## HfZrTi2Ni4Ge4 (space group Pm)
PET-OMat-S (machine-learned potential) results
bulk modulus K: 137 GPa

## calcium indium gallium telluride (Ca2In3GaTe8) (space group Pm), biaxially strained by +3.6% in the (010) plane
BLYP results
average volume per atom: 41.1 A^3/atom

## potassium indium sulfide (KInS) (space group P2_1/m), biaxially strained by +3% in the (001) plane
r²SCAN results
longest In–neighbour distance in the first coordination sphere: 2.915 Å
ε⊥ (normal to the (001) plane): -1.887 %

## La-Sc-Ga compound LaSc2Ga3 (space group P4/mmm), +1.6% (001) biaxial strain, out-of-plane dimension fixed
rev-vdW-DF2 results
electronic DOS in a window of about ±0.2 eV centered on the Fermi energy: 0.536 states/eV per atom
ΔE vs. the undeformed cell: 4.537 meV per atom
average in-plane stress (tensile positive): 2.299 GPa

## Ag2GeS2Te (space group Cmc2_1), sheared by +4.5% between the [010] and [001] axes
r²SCAN results
lowest q = 0 optical phonon frequency ν_opt (minus sign if imaginary): 24.42 cm⁻¹

## LuSc3O6 (space group R-3)
PBEsol results
formation enthalpy: -3.55 eV/atom

## Ca-Au-Bi compound Ca2AuBi (space group Fm-3m), -2.25% (001) biaxial strain, out-of-plane dimension fixed
HSE06 results
lowest q = 0 optical phonon frequency ν_opt (minus sign if imaginary): 40.84 cm⁻¹

## Be4SeTe3 (space group P-4m2), pressure: 6 GPa
HSE06 results
calculated minimum vertical band gap: 2.382 eV

## AgCdAlS3 (space group Cm)
SevenNet-0 (machine-learned potential) results
formation enthalpy: -0.70 eV/atom

## Ir-Cu-Ga compound Ir2CuGa (space group Fm-3m)
PET-OMat-S (machine-learned potential) results
formation enthalpy: -0.14 eV/atom

## Sr3Sc2O5S (space group P4/mmm), biaxially strained by +0.75% in the (001) plane
r²SCAN results
average volume per atom: 16.4 A^3/atom

## InSbSnS (space group R3m)
PET-OMat-S (machine-learned potential) results
G_Hill: 12.23 GPa
Young's modulus (Voigt–Reuss–Hill average): 31.68 GPa
elastic constant C11: 61.21 GPa
elastic constant C12: 40.62 GPa
elastic constant C13: 7.50 GPa
elastic constant C33: 29.90 GPa

## Zn-Ga compound ZnGa7 (space group Fm-3m)
LDA results
formation enthalpy: 0.04 eV/atom

## MgZn2Hg3Se4Te2 (space group Cm)
PBEsol results
bulk modulus K: 50 GPa

## lutetium selenide (LuSe2) (space group C2/m)
PET-MAD-S 1.6+D3(BJ) (machine-learned potential) results
average volume per atom: 24.5 A^3/atom

## gold silver selenide (AuAgSe4) (space group P2/c)
PET-OMAD-S (machine-learned potential) results
formation enthalpy: -0.06 eV/atom

## Zr-Ta compound ZrTa (space group P4/nmm), lattice fixed to that of ZrMo
vdW-DF-cx results
electronic DOS in a window of about ±0.2 eV centered on the Fermi energy: 1.267 states/eV per atom
mean magnitude of the group velocity on the Fermi surface: 4.350 10⁵ m/s

## scandium titanium phosphide (ScTiP2) (space group R-3m), pressure: 15 GPa
HSE06 results
lowest q = 0 optical phonon frequency ν_opt (minus sign if imaginary): 249.6 cm⁻¹

## Mo (space group Im-3m)
revTPSS results
electronic DOS in a window of about ±0.2 eV centered on the Fermi energy: 0.610 states/eV per atom
mean magnitude of the group velocity on the Fermi surface: 7.994 10⁵ m/s
ħω_p (directional average): 8.633 eV
⟨ρλ⟩ (orientational average): 6.071 10⁻¹⁶ Ω m²
measured: plasma energy = 7.5 eV; Mo (Im-3m): product of resistivity and mean free path = 7.7 10⁻¹⁶ Ω m² (film, 295 K, by Fuchs' model, Fuchs-Sondheimer fit of resistivity against thickness)

## Zr6AgGa (space group Pm-3)
rSCAN results
formation enthalpy: -0.20 eV/atom

## Ni-Cu-Al compound NiCuAl2 (space group P4/mmm)
RPA@r2SCAN results
formation enthalpy: -0.41 eV/atom

## Sc-Pt-Ga-Al compound Sc3PtGa2Al3 (space group P-62m)
r²SCAN results
electron-phonon resistivity at 300 K: 30.7 uOhm cm

## WVRh6 (space group P-6m2)
r²SCAN results
electron-phonon resistivity at 300 K: 15.9 uOhm cm

## La4S2TeSeH4 (space group C2/m), biaxially strained by -0.75% in the (010) plane
PBEsol results
ΔE vs. the undeformed cell: 1.064 meV per atom
average in-plane stress (tensile positive): -1.220 GPa

## molybdenum tantalum nitride (MoTaN) (space group P4/nmm)
PBEsol results
out-of-plane (c-axis) ρλ product: 22.93 10⁻¹⁶ Ω m²

## Al-W-Mo compound Al3W2Mo (space group P2/m)
r²SCAN results
calculated band-gap energy: 0.00 eV

## Cs2Na2OIBr (space group I4mm)
r2SCAN+D3(BJ)-ATM results
static relative permittivity: 7.5

## Pd3FeCu2 (space group P4/mmm)
MS-B86bl results
average volume per atom: 13.4 A^3/atom

## Ga2AlN2P (space group Imm2)
TASK results
hole eff. mass (directional harmonic avg.): 0.430 m₀

## tungsten germanide (WGe2) (space group I4/mmm), -0.75% uniaxial strain parallel to [100]
r2SCAN+SOC results
electronic DOS in a window of about ±0.2 eV centered on the Fermi energy: 0.221 states/eV per atom
mean magnitude of the group velocity on the Fermi surface: 4.541 10⁵ m/s
ΔE vs. the undeformed cell: 0.816 meV per atom
uniaxial stress (tension positive): -2.262 GPa

## Sn3Ge8Pb (space group P3m1), biaxially strained by -0.75% in the (11-20) plane
rVV10 results
average volume per atom: 29.2 A^3/atom

## platinum palladium selenide (PtPdSe4) (space group P2_1/c), biaxially strained by +4.5% in the (001) plane
r2SCAN+rVV10 results
lowest q = 0 optical phonon frequency ν_opt (minus sign if imaginary): 23.65 cm⁻¹